formula & space group & system & measured & functional & remark & result \\
\hline
tetragonal RuZrSr$_{2}$O$_{6}$ & P4/mmm, #123 & 10 GPa & - & r2SCAN & - & magnetic moment per atom 0.20 μB/atom \\
WMoSTe3 & P3m1 & - & - & PBE0 & - & calculated bandgap energy 1.47 eV \\
TiMn3O6 & R3 & - & - & PET-OMat-S (machine-learned potential) & - & Voigt–Reuss–Hill shear modulus 62.39 GPa; E$_{VRH}$ 164.4 GPa; single-crystal elastic constant C11 269.1 GPa; single-crystal elastic constant C12 126.4 GPa; single-crystal elastic constant C13 93.38 GPa; single-crystal elastic constant C33 206.2 GPa \\
GaN & - & +4.5% biaxial strain in (0001), no Poisson relaxation & unstrained GaN (wurtzite, P63mc): electronic permittivity 5.4, refractive index 2.35 (at 1000 nm) & PBE & doubtful & average high-frequency dielectric constant 6.891; long-wavelength index of refraction (isotropic average) 2.625 \\
monoclinic NbLaBa$_{2}$O$_{6}$ & C2/m, #12 & - & - & PBEsol0 & - & calculated bandgap energy 5.29 eV \\
hexagonal Cu$_{4}$Zr$_{3}$Si$_{2}$ & P$\bar{6}$2m, #189 & - & - & PBE & doubtful: it includes the strain energy of another functional's geometry & formation energy from the elements -0.54 eV per atom \\
MgSnSe2 & P4/nmm & - & - & r2SCAN+rVV10 & - & m$_{e}$* 0.49 m₀ \\
SnHfS$_{2}$Se$_{2}$ & - & free-standing 2D crystal, +1.5% uniaxial strain along the shortest lattice vector, other dimensions fixed & - & PBE & doubtful & WF 6.00 eV \\
cubic CuMg$_{2}$Ge & F$\bar{4}$3m, #216 & - & - & rSCAN & - & density of electronic states g(E) within roughly 0.2 eV on either side of the Fermi level 0.405 states/eV per atom; average electron speed at the Fermi level 9.444 10⁵ m/s \\
tetragonal TiCa$_{2}$SiO$_{6}$ & P4/mmm, #123 & [110] axis strained uniaxially by -0.5% & - & PBEsol & doubtful & hole effective mass (harmonic mean over directions) 1.056 m₀ \\
cubic NiSi & Fm$\bar{3}$m, #225 & - & NiSi (Pnma): formation enthalpy -20.6 kcal/mol (298 K) & PBE & - & formation energy from the elements 0.02 eV per atom \\
Ge$_{2}$SSe & - & free-standing 2D crystal & - & PBE & - & calculated minimum direct energy gap 1.475 eV \\
monoclinic GeSi$_{5}$N$_{8}$ & Pm, #6 & - & - & PBE & - & a-axis lattice constant 7.721 angstrom; b-axis lattice constant 2.956 angstrom; c-axis length 7.745 angstrom; ρ$_{calc}$ 3.518 g/cm³; mean distance to the closest neighbouring atom 1.750 angstrom; lattice angle β of the conventional cell 119.8 deg \\
rock-salt LiBr & Fm-3m & - & electronic permittivity 3.16 (NaCl structure, 290 K), refractive index 1.778 (cubic, single crystal, at 1000 nm, 298 K) & r2SCAN & - & average high-frequency dielectric constant 3.215; long-wavelength index of refraction (isotropic average) 1.793; optical anisotropy Δn (n$_{e}$ − n$_{o}$) 0.000 \\
AlN & Fm-3m & - & AlN (P63mc): volume 10.43 Å³/atom (diffraction) & MS2 & - & V/N 8.3 Å3/atom \\
monoclinic Zr$_{2}$NbTe$_{6}$ & C2/m, #12 & - & - & PBEsol & - & density of electronic states g(E) within roughly 0.2 eV on either side of the Fermi level 0.551 states/eV per atom \\